compound; space group; case; functional; remark; result; experiment
BN; P-6m2; -1.6% biaxial strain in the (0001) plane; rev-vdW-DF2; -; calculated energy band gap 4.38 eV; unstrained BN (P-6m2): optical gap 6.04 eV (deep-UV cryogenic micro-photoluminescence of the exciton)
ordered Al0.5Ga1.5O3; R3; -; DFT-PBE; -; formation energy -2.09 eV atom⁻¹; -
MgSc2S4 thiospinel; -; initially I-42d; DFT (LDA); -; formation energy -1.95 eV atom⁻¹; -
In2GaAlS6; P-6m2; -; HSE06@PBE; -; calculated energy band gap 1.01 eV; -
CrCoSb4; P2/m; -; PET-OMat-S (machine-learned potential); -; lowest ω_opt(Γ) (< 0 if imaginary) 77.31 cm⁻¹; -
SbGaN2; P3m1; -; DFT-PBE; -; V/N 16.9 A^3/atom; -
Ti8C5; R-3m; (11-20) biaxial strain, ε = +1%; PET-OMat-S (machine-learned potential); -; V/N 12.6 A^3/atom; -
ZrCl4; P2/c; uniaxial [010] strain of -4.5%; DFT-r2SCAN; -; CBM effective mass 3.06 m0; -
YAl4GaN6; P3m1; -; DFT-PBEsol; -; hole effective mass mh* harmonically averaged over directions 0.853 m0; -
ZrHfS2Se2; -; nanosheet, in the ZrPtS2Se2 lattice; DFT-PBE; -; calculated energy band gap 0.40 eV; -
Sb2Te3; R-3m; at 6 GPa; PBE+D3(BJ); -; "cell parameter a 4.128 Å; lattice parameter c 28.82 Å; theoretical density 7.338 g/cm3; average distance from each atom to its closest neighbor 2.967 Å; shortest center-to-vertex distance in the Sb coordination polyhedron 2.944 Å; longest Sb bond length in the first coordination shell 3.061 Å"; "Sb2Te3 (tetradymite, R-3m) at ambient pressure: a = 4.25, c = 30.3 Å (298 K); Sb2Te3 (trigonal, R-3m) at ambient pressure: density 6.47 g/cm³"
AlB3N3P; Imm2; -; optB88-vdW; -; CBM effective mass 0.56 m0; -
Sn2PbSeTe2; P3m1; -; DFT-PBE; without LO-TO splitting; highest optical phonon frequency at Γ 139 cm⁻¹; -
zinc-blende GaP; F-43m; -; GW (G0W0@PBE); -; calculated energy band gap 2.06 eV; band gap 2.24 eV (p-type)
TiCr3O6; R3; -; PBE+rVV10L; -; "DOS(EF) 0.375 states/eV per atom; spin polarization near EF -100 %; maximum spin magnetic moment on a single atom 2.637 μB"; -
BiAlSb2Te6; R3m; -; DFT (LDA); -; electronic density of states near the Fermi level (within about 0.2 eV) 0.065 states/eV per atom; -
ordered Ge0.5625Si0.4375; Pm; (100) biaxial strain, ε = +2.4%; GFN1-xTB (tight binding); -; "E(ε) − E(0) 11.72 meV per atom; avg. in-plane stress (+ = tension) 3.248 GPa"; -
TaMoN2; R-3m; -; DFT-r2SCAN; -; "electronic density of states near the Fermi level (within about 0.2 eV) 0.645 states/eV per atom; average band velocity magnitude at EF 5.503 10⁵ m/s"; -
InGaPSb; P2221; on the lattice of InGaAsSb; MACE-MPA-0 (machine-learned potential); -; lowest ω_opt(Γ) (< 0 if imaginary) 55.23 cm⁻¹; -
La2TiN2S2; P-6m2; -; DFT-r2SCAN; -; "theoretical density 5.199 g/cm3; average distance from each atom to its closest neighbor 2.424 Å; cell parameter a 3.608 Å; lattice parameter c 11.84 Å; average distance from the Ti site to its 3 nearest neighbors 2.083 Å"; -
GePbC; P3m1; -; DFT-PBEsol; -; DOS(EF) 0.374 states/eV per atom; -
CoNi; Pm-3m; -; r²SCAN+rVV10; doubtful: the cell is unstable against strain in DFT; "GH 51.87 GPa; E_Hill 142.5 GPa; elastic stiffness coefficient c11 198.6 GPa; elastic stiffness coefficient c12 183.4 GPa; elastic stiffness coefficient c44 138.5 GPa; Poisson's ratio (Hill) 0.374"; CoNi (fcc, Fm-3m): shear modulus 69.6 GPa, Young's modulus 183.4 GPa (tensile test)
CaCdAl; P-62m; -; DFT-PBEsol; -; calculated energy band gap 0.00 eV; -
Na3In; Fm-3m; in the Na3Hg lattice; DFT (LDA); -; "electronic density of states near the Fermi level (within about 0.2 eV) 0.500 states/eV per atom; average band velocity magnitude at EF 6.880 10⁵ m/s"; -